First-principles data

Q: What does r2SCAN+U+rVV10 give for PdFeSbO₅ (space group No. 2)?
A: The volume is 11.3 Å³ per atom.

Q: What does r2SCAN+U give for CoZn₃O₄ (space group No. 156)?
A: The volume is 11.8 Å³ per atom.

Task: estimate the DFT (r2SCAN) result for InPtSi₂ (space group No. 11).
Answer: volume 19.0 Å³ per atom

Q: What does DFT (r2SCAN) give for half-Heusler PtTiGe?
A: The volume is 17.5 Å³ per atom.

Q: What does r2SCAN+U give for Tc₂Nb₂Cu₃O₁₂ (space group No. 201)?
A: The volume is 11.0 Å³ per atom.

Task: estimate the DFT-PBEsol result for RuRhAs2 (space group Pmn21).
Answer: volume 15.1 Å³ per atom

Q: What does DFT (r2SCAN) give for VCa₅P₄ (space group No. 1)?
A: The volume is 24.4 Å³ per atom.

Task: estimate the r2SCAN+rVV10 result for B₃₄O₉S₂₈ (space group No. 146).
Answer: volume 13.2 Å³ per atom

Task: estimate the DFT (r2SCAN) result for lanthanum indate (LaInO₃) (space group No. 12).
Answer: volume 16.9 Å³ per atom
When LaInO3 (Pnma) is measured, the volume is 13.97 Å³/atom (295 K, diffraction).

Task: estimate the r2SCAN+rVV10 result for SnTl₄S₃ (space group No. 8).
Answer: volume 29.6 Å³ per atom
Measurements on SnTl4S3 (P4/ncc) find a volume of 27.26 Å³/atom (diffraction).

Q: What does DFT (r2SCAN) give for Sr3MnGe4As2 (space group P-3m1)?
A: The volume is 26.3 Å³ per atom.

Q: What does r2SCAN+rVV10 give for HfNi4As4 (space group Imm2)?
A: The volume is 14.4 Å³ per atom.

Q: What does DFT (r2SCAN) give for ErCrCoSi2 (space group Cmme)?
A: The volume is 15.5 Å³ per atom.

Q: What does DFT (r2SCAN) give for HfLa₂O₄ (space group No. 55)?
A: The volume is 15.0 Å³ per atom.

Q: What does HSE06+D3 give for Bi₄As₂S₃ (space group No. 12)?
A: The volume is 25.3 Å³ per atom.

Task: estimate the DFT (r2SCAN) result for NiTi₂B₃ (space group No. 47).
Answer: volume 9.4 Å³ per atom

Q: What does DFT (r2SCAN) give for Ba2ReO3N (space group Immm)?
A: The volume is 15.3 Å³ per atom.

Task: estimate the DFT (r2SCAN) result for AlPbF₇ (space group No. 2).
Answer: volume 11.8 Å³ per atom

Q: What does r2SCAN+rVV10 give for ScAsF₈ (space group No. 4)?
A: The volume is 14.5 Å³ per atom.

Q: What does DFT (r2SCAN) give for MoPt₂O₇ (space group No. 14)?
A: The volume is 11.0 Å³ per atom.

Q: What does r2SCAN+rVV10 give for RuVO5 (space group P4/nmm)?
A: The volume is 12.6 Å³ per atom.

Q: What does DFT (r2SCAN) give for Ca₂BaO₃ (space group No. 51)?
A: The volume is 16.1 Å³ per atom.

Q: What does r2SCAN+rVV10 give for Nb₂GaAgS₅ (space group No. 6)?
A: The volume is 19.1 Å³ per atom.

Task: estimate the r2SCAN+rVV10 result for Sc₄Se₅ (space group No. 139).
Answer: volume 22.3 Å³ per atom

Task: estimate the r2SCAN+U result for Ni2In2O5 (space group P-1).
Answer: volume 11.3 Å³ per atom

Task: estimate the DFT (r2SCAN) result for Ru9Be3O4 (space group P3m1).
Answer: volume 10.7 Å³ per atom

Q: What does DFT (r2SCAN) give for WTiC₂ (space group No. 194)?
A: The volume is 10.2 Å³ per atom.

Task: estimate the DFT (r2SCAN) result for LiBa2TcO6 (space group Fm-3m).
Answer: volume 13.2 Å³ per atom

Q: What does DFT (r2SCAN) give for MgNb2N4 (space group Cmcm)?
A: The volume is 11.2 Å³ per atom.

Task: estimate the hybrid DFT (HSE06) result for CuBa₂Se₃ (space group No. 14).
Answer: volume 30.1 Å³ per atom

Task: estimate the DFT (r2SCAN) result for AlPdAg₂ (space group No. 4).
Answer: volume 15.9 Å³ per atom

Task: estimate the r2SCAN+rVV10 result for InTe₂ (space group No. 1).
Answer: volume 35.6 Å³ per atom